Computed values

We ran PBE on Mn4CoNi3Al4Si4 in P-43m and found that its average volume per atom is 11 Å³ per atom.
We ran r2SCAN on H2Zn4AsPO10 in P1 and found that its average volume per atom is 11 Å³ per atom.
Experimentally, Pd (Fm-3m) has a volume of 14.75 Å³/atom (diffraction). We ran r2SCAN on face-centered cubic palladium and found that its average volume per atom is 15 Å³ per atom.
When NaZnSb (P4/nmm) is measured, the volume is 24.61 Å³/atom (diffraction). When NaZnSb (sodium zinc antimonide) in P4/nmm is calculated with CHGNet 0.3.0 (machine-learned potential), the average volume per atom is 26 Å³ per atom.
In experiments on LiNbO3 (R3c), the volume is 10.62 Å³/atom (300 K, diffraction). We ran PET-OMat-S+D3(BJ) (machine-learned potential) on ferroelectric LiNbO3 in R3c and found that its average volume per atom is 11 Å³ per atom.
When LuIn3Al4O12 in R3 is calculated with r2SCAN, the average volume per atom is 10 Å³ per atom.
In the lab, Ge (Fd-3m) shows a volume of 22.63 Å³/atom (diffraction). When diamond-cubic germanium in Fd-3m is calculated with PBE, the average volume per atom is 24 Å³ per atom.
We ran PBEsol on Mn2CuSn in Ama2 and found that its average volume per atom is 14 Å³ per atom.
In the lab, V2O5 (Pmmn) shows a volume of 12.65 Å³/atom (diffraction). When α-vanadium(V) oxide in Pmmn is calculated with MACE-MPA-0+D3(BJ) (machine-learned potential), the average volume per atom is 13 Å³ per atom.
We ran SevenNet-0 (machine-learned potential) on GeSiO4 in Pc and found that its average volume per atom is 16 Å³ per atom.
We ran Stillinger-Weber (force field) on Cd3Zn3Se3Te2S in Cm and found that its average volume per atom is 27 Å³ per atom.
When CdZnO2 in P-4m2 is calculated with PBE, the average volume per atom is 14 Å³ per atom.
We ran CHGNet 0.3.0 (machine-learned potential) on HfSnO4 in Cmmm and found that its average volume per atom is 13 Å³ per atom.
When TiPtSi in Pnma is calculated with PET-OMat-S (machine-learned potential), the average volume per atom is 15 Å³ per atom.
When Fe2PtNi in Pmmm is calculated with MACE-MPA-0 (machine-learned potential), the average volume per atom is 13 Å³ per atom.
We ran GFN1-xTB (tight binding) on In2PAs in P3m1 and found that its average volume per atom is 27 Å³ per atom.
We ran PBEsol on SnSiGe2O8 in Pmmm and found that its average volume per atom is 10 Å³ per atom.
We ran LDA on scheelite strontium tungstate in I4_1/a and found that its average volume per atom is 14 Å³ per atom.
When Ge2As2O in Cmc2_1 is calculated with MACE-MPA-0 (machine-learned potential), the average volume per atom is 22 Å³ per atom.
We ran MACE-MPA-0 (machine-learned potential) on Zr6CN5 in C2/m and found that its average volume per atom is 12 Å³ per atom.
We ran AM05 on AlGaP2 in P-4m2 and found that its average volume per atom is 21 Å³ per atom.
We ran r2SCAN on Hg2SSe in P3m1 and found that its average volume per atom is 28 Å³ per atom.
When CdPSe3 in R-3 is calculated with r²SCAN+D3(BJ), the average volume per atom is 25 Å³ per atom.
When Mn3Sn in P63/mmc is calculated with SevenNet-l3i5 (machine-learned potential), the average volume per atom is 14 Å³ per atom.